DFT results

With DFT (PBE), we obtain for zinc chromite (space group I41/amd, no. 141) a calculated smallest direct gap of 1.351 eV.

Calculations on CsO3Cl (space group R3m) with GW (G0W0@PBE) (remark: doubtful: the step to a band edge, which was taken from another method's bands, may not hold here) yield a calculated smallest direct gap of 8.658 eV.

Calculations on Ge3Si (space group P3m1, no. 156) (-0.75% isotropic strain within the (0001) plane) with PBE0 yield a calculated smallest direct gap of 1.637 eV.

Calculations on MgZnO2 (space group R3m, no. 160) (+0.5% isotropic strain within the (0001) plane) with GW (G0W0@PBEsol) yield a calculated smallest direct gap of 3.224 eV. When MgZnO2 (alloy, P63mc) is measured, the band gap is 4.5 eV (film).

Calculations on a freestanding sheet of Hf3SnS8 with DFT (PBE) (remark: doubtful: the gap is so narrow that the bands may be crossed or inverted) yield a calculated smallest direct gap of 0.126 eV.

Calculations on CdHgTe2 (space group P3m1) with hybrid DFT (HSE06) yield a calculated smallest direct gap of 0.376 eV.

With DFT (PBEsol), we obtain for cubic perovskite BZO (pressure: 9 GPa) a calculated smallest direct gap of 3.373 eV. In experiments on BaZrO3 (cubic perovskite, Pm-3m) at ambient pressure, the smallest direct gap is 5.3 eV (Gamma-Gamma).

Calculations on Hg3Zn5S8 (space group P3m1, no. 156) (+1% isotropic strain within the (0001) plane) with HSE06@PBE yield a calculated smallest direct gap of 1.440 eV.

With HSE06@PBE, we obtain for TlF (space group Pm-3m) a calculated smallest direct gap of 2.735 eV.

Calculations on ZrPtS4 (space group P2/m, no. 10) (+1.5% isotropic strain within the (100) plane) with vdW-DF2 yield a calculated smallest direct gap of 0.951 eV.

With DFT (PBEsol), we obtain for 24R-carborundum a calculated smallest direct gap of 2.716 eV. Experiment gives SiC (cubic, F-43m) a smallest direct gap of 6.0 eV (300 K).

With DFT-LDA, we obtain for germanium (pressure: 1.5 GPa) a calculated smallest direct gap of 0.189 eV.

With HSE06@PBE, we obtain for Rb4GeS4 (space group P-43m) (-1.5% biaxial strain in the (001) plane) a calculated smallest direct gap of 3.439 eV.

Calculations on SnGeO4 (space group Pnc2) with GW (G0W0@PBE) yield a calculated smallest direct gap of 2.948 eV.

Calculations on zinc-blende SiGe (+1.6% isotropic strain within the (110) plane) with PBE0@PBE yield a calculated smallest direct gap of 2.695 eV.

With LAK, we obtain for Sn2HfTiO6 (space group Amm2, no. 38) (+2.4% uniaxial deformation along [001]) a calculated smallest direct gap of 2.386 eV.